First-principles data

[HSEsol] ScPO4 (I-4, #82), under biaxial strain of +2.4% in the (001) plane, other dimensions fixed: calculated electronic band gap = 6.66 eV [expt.: unstrained ScPO4 (I41/amd): band gap = 7.2 eV]
[HSE06@PBE] fluorite-type BaBr2: calculated electronic band gap = 5.58 eV
[r²SCAN+rVV10] AlY3N4 (P3m1, #156), keeping the In3AlN4 lattice: calculated electronic band gap = 2.47 eV
[LDA] SbNbO4 (Cmmm, #65): calculated electronic band gap = 0.36 eV [expt.: SbNbO4 (Pna21): band gap = 3.1 eV (powder, diffuse reflectance)]
[LDA] GeZr2SiO8 (Cmmm), Cmm2 order with 80% unlike pairs: calculated electronic band gap = 1.03 eV
[PBE+D3(BJ)] InCuI4 (R-3m, #166), under biaxial strain of -1.5% in the (0001) plane: calculated electronic band gap = 0.00 eV
[PBEsol] Sc2B2SbP3 (Fmm2, #42), keeping the Al2B2SbP3 lattice: calculated electronic band gap = 0.00 eV
[PBE] Ni4GeSi3 (R3, #146), under biaxial strain of +1.5% in the (10-10) plane: calculated electronic band gap = 0.00 eV
[LDA] Al4CuW (Cmme, #67): calculated electronic band gap = 0.00 eV
[LDA] Cu2HfVO4 (P4/mmm): calculated electronic band gap = 0.00 eV
[r²SCAN] SnZn2O4 (Pbam, #55), under biaxial strain of +1% in the (001) plane, other dimensions fixed: calculated electronic band gap = 1.83 eV
[HSE06@PBE] InAlPSb (R3m): calculated electronic band gap = 0.74 eV